{"formula": "MgAg₂SiTe₃S", "sg": "P1, no. 1", "xc": "r²SCAN", "volume [Å3/atom]": 29}
{"formula": "TlBiCl6", "sg": "R-3m", "xc": "BEEF-vdW", "volume [Å3/atom]": 37}
{"formula": "scheelite LuVO₄", "xc": "GGA-PBEsol", "volume [Å3/atom]": 11, "experiment": "LuVO4 (I41/amd): volume 12.80 Å³/atom (298 K, diffraction)"}
{"formula": "MoSi₄C₅", "sg": "R3m, no. 160", "xc": "r²SCAN", "volume [Å3/atom]": 11}
{"formula": "Cs₃SO₄Cl", "sg": "P4̄3m, no. 215", "xc": "SevenNet-l3i5 (machine-learned potential)", "volume [Å3/atom]": 28}
{"formula": "Sc₂InSe", "sg": "P6₃/mmc, no. 194", "xc": "GGA-PBEsol", "volume [Å3/atom]": 22}
{"formula": "ScFe₃B₂", "sg": "P6/mmm, no. 191", "xc": "GGA-PBEsol", "volume [Å3/atom]": 10}
{"formula": "CdTl₄P₄Se", "sg": "R3m, no. 160", "xc": "BEEF-vdW", "volume [Å3/atom]": 30}
{"formula": "SrIrGaO₆", "sg": "P312, no. 149", "xc": "r²SCAN", "volume [Å3/atom]": 14}
{"formula": "ZnGaAsS", "sg": "R3m", "case": "-0.8% biaxial strain in the (0001) plane", "xc": "r²SCAN", "volume [Å3/atom]": 21}
{"formula": "C₁₂H₄I₄O₂S₄", "sg": "P1̄, no. 2", "xc": "r2SCAN+D3(BJ)", "volume [Å3/atom]": 17, "experiment": "volume 17.76 Å³/atom (300 K, diffraction)"}
{"formula": "PbH₄", "sg": "C2/c, no. 15", "xc": "r2SCAN+rVV10", "volume [Å3/atom]": 15}